DFT results

* orthorhombic Pd3CuAgSb in Pmmm, orthorhombic, 1 + 1 superlattice: DFT-r2SCAN V/N 15.8 A^3/atom
* cubic Nb3Co in Pm-3n, cubic: DFT-HSE06 V/N 15.9 A^3/atom
* cubic TaMo3 in Fm-3m, cubic: DFT-HSE06 V/N 15.9 A^3/atom
* orthorhombic TiCoSi in Pnma, orthorhombic: DFT-r2SCAN V/N 12.8 A^3/atom
* tetragonal ordered Ta0.5Nb0.5Fe2Pt in P4/mmm, tetragonal, 1 + 1 superlattice: PET-OMat-S (machine-learned potential) V/N 13.9 A^3/atom
* monoclinic HfFeIr2Co2AlGa in Pm, monoclinic, 2 + 2 superlattice: DFT-r2SCAN V/N 13.8 A^3/atom
* HfZrNb4N2 in P4mm, 1 + 1 superlattice: DFT-r2SCAN V/N 15.2 A^3/atom
* L10 CoPt in P4/mmm, tetragonal: DFT-PBEsol V/N 12.9 A^3/atom [experiment: volume 13.34 Å³/atom (diffraction)]
* Hf2MnIr in Fm-3m: SevenNet-0 (machine-learned potential) V/N 16.7 A^3/atom
* tetragonal NdPt2Ge2 in I4/mmm, tetragonal: DFT-r2SCAN (remark: doubtful: the cell isn't fully relaxed) V/N 19.4 A^3/atom
* tetragonal AuCu3 in I4/mmm, tetragonal: DFT-PBEsol V/N 12.8 A^3/atom [experiment: AuCu3 (Pm-3m): volume 13.08 Å³/atom (diffraction)]
* rhombohedral AgInS2 in R3m, rhombohedral: DFT-r2SCAN V/N 24.8 A^3/atom [experiment: AgInS2 (R-3m): volume 19.76 Å³/atom (diffraction)]